Computed values

Zn2Cu4Y (space group No. 139) ((001) in-plane biaxial strain of +2.25%) was studied in LDA, where its mean density of states in a window of roughly ±0.2 eV centred on EF equals 0.448 states/eV per atom, its E_strain equals 11.68 meV atom⁻¹ and its average of the two in-plane principal stresses (tension taken as positive) equals 5.875 GPa.
Within PET-OMAD-S (machine-learned potential), CaAl2As2 (space group R-3m) is found to have a Voigt–Reuss–Hill shear modulus of 39.63 GPa, a VRH Young's modulus of 97.15 GPa, an elastic stiffness coefficient c11 of 123.3 GPa, an elastic stiffness coefficient c12 of 27.01 GPa, an elastic stiffness coefficient c13 of 31.70 GPa and an elastic stiffness coefficient c33 of 104.8 GPa.
PtTaS3Se (space group No. 6) was studied in HSE06+D3(BJ), where its mean atomic volume equals 18 Å^3/atom.
Within r2SCAN, Pd4V5Ta (space group No. 65) is found to have a mean density of states in a window of roughly ±0.4 eV centred on EF of 0.905 states/eV per atom, a max. Γ phonon freq. (computed cell) of 280.4 1/cm and an energy relative to the composition-weighted average of Ta3Pd2 and V3Pd2 in their I4/mmm forms of 52.22 meV atom⁻¹.
Within PBEsol, GaZr2P (space group No. 63) is found to have a lowest optical-branch frequency at the BZ center (negative for an imaginary mode) of 70.43 1/cm.
Within HISS, In4AlP5 (space group R3m) is found to have a calculated minimum direct band gap of 2.260 eV and a hole effective mass (harmonic mean over directions) of 0.252 m_e. Experimentally, Al0.2In0.8P (P63mc) has a band gap of 1.8 eV (nanostructure, 300 K, broad cathodoluminescence peak assigned to the shell).
Within OFR2, TlRh2CaSi (space group No. 107) (at p = 5 GPa) is found to have a mean density of states in a window of roughly ±0.2 eV centred on EF of 0.393 states/eV per atom.
LiNaTe (space group No. 62) was studied in r2SCAN, where its unit-cell parameter a equals 7.690 Å, its b lattice parameter equals 4.583 Å, its c-axis length equals 8.345 Å, its volumetric mass density equals 3.558 g/cm^3 and its average distance from each atom to its closest neighbor equals 2.923 Å. Experimentally, it has a = 7.74 Å (Guinier X-ray powder diffraction, on the paper's own axes).
Within PBEsol, SnMnTl2Se4 (space group No. 121) (remark: doubtful: the result may have an error that comes from the set-up or the analysis) is found to have a maximum local spin moment of 4.192 μ_B.
Within LDA (VWN), InNb2Hf2 (space group No. 139) is found to have a mean density of states in a window of roughly ±0.4 eV centred on EF of 0.865 states/eV per atom.
In3GaP3Sb (space group Cm) was studied in r2SCAN, where its unit-cell parameter a equals 13.94 Å, its b lattice parameter equals 4.202 Å, its c-axis length equals 7.321 Å, its volumetric mass density equals 4.945 g/cm^3, its average distance from each atom to its closest neighbor equals 2.514 Å and its interaxial angle β in the conventional cell equals 99.81 deg.
ZrY2P3 (space group No. 139) was studied in r2SCAN, where its mean atomic volume equals 21 Å^3/atom.
Within LDA, ZnSiAsP (space group No. 24) is found to have an energy relative to the composition-weighted average of ZnSiP2 and ZnSiAs2 in their I-42d forms of 7.593 meV atom⁻¹.
Within HSE06, Cu3Ru (space group No. 187) is found to have a lowest optical-branch frequency at the BZ center (negative for an imaginary mode) of 72.89 1/cm.
MoB3 (space group C2/m) was studied in r²SCAN+rVV10, where its mean density of states in a window of roughly ±0.2 eV centred on EF equals 0.292 states/eV per atom.
ZnCo2Ba2 (space group No. 166) was studied in LDA (remark: doubtful: it includes the strain energy of another functional's geometry), where its formation enthalpy equals 0.2 eV/atom.
1T-SiTe2 was studied in M06-SX, where its mean Fermi speed equals 7.062 10⁵ m/s.
Ca3SeC3 (space group No. 187) was studied in SG4 (remark: without LO-TO splitting), where its ω_max(Γ) equals 1727 1/cm.
CsK2TeH (space group P4/mmm) was studied in PBEsol, where its calculated VBM–CBM gap equals 2.1 eV.
Within MACE-MPA-0 (machine-learned potential), Nb4MoN5 (space group Amm2) (remark: without LO-TO splitting) is found to have an ω_max(Γ) of 557 1/cm.
Within r2SCAN, Mo2AsP (space group No. 44) is found to have a total EPC strength λ of 0.497 and an electronic mean free path at T = 300 K of 3.819 nm.
Within r2SCAN, AgTlTe (space group Pnma) (+1.6% biaxial strain in the (001) plane) is found to have a calculated minimum direct band gap of 0.981 eV.
Within r2SCAN, Ti2Si3C5 (space group No. 156) is found to have a calculated VBM–CBM gap of 1.0 eV.
Ag3CuBa2O4 (space group No. 12) was studied in PBEsol, where its mean clamped-ion dielectric constant equals 6.231 and its isotropically averaged refractive index n(λ → ∞) equals 2.496.
Within SevenNet-l3i5 (machine-learned potential), AuNbTi (space group No. 129) is found to have a formation enthalpy of -0.3 eV/atom.
Ru2C (space group No. 58) (at the lattice parameters of Co2C) was studied in rMS-RPBEl, where its mean density of states in a window of roughly ±0.2 eV centred on EF equals 0.795 states/eV per atom.
Within HSEsol+SOC, Ba4CaO5 (space group I4/m) is found to have a mean atomic volume of 19 Å^3/atom.
Cu2Rh3Ca2B4 (space group No. 69) was studied in SevenNet-0 (machine-learned potential), where its Voigt–Reuss–Hill shear modulus equals 39.82 GPa, its VRH Young's modulus equals 109.3 GPa, its Voigt-Reuss-Hill Poisson ratio ν_VRH equals 0.372, its longitudinal sound velocity vl (polycrystalline) equals 5.672 km/s, its isotropic aggregate VS equals 2.559 km/s and its ΘD (elastic) equals 357.5 K.
CdSiP2 (space group No. 122) ((001) in-plane biaxial strain of -1.5%) was studied in PBEsol (remark: without LO-TO splitting), where its ω_max(Γ) equals 484 1/cm.
Within LDA, Mo2AlRh (space group P4/mmm) is found to have a formation enthalpy of -0.3 eV/atom.
Fr2K2OBr2 (space group I4/mmm) was studied in r2SCAN, where its mean atomic volume equals 37 Å^3/atom.
Within MACE-MPA-0 (machine-learned potential), Al3Cu2PdZr3 (space group No. 189) is found to have a lowest optical-branch frequency at the BZ center (negative for an imaginary mode) of 101.6 1/cm.